formula  space group  experimental value  theory  calculated minimum direct energy gap [eV]
BaMgF4  Cmc2_1  optical gap = 9.5 eV (absorption onset from transmission and excitation spectra)  HSE  9.45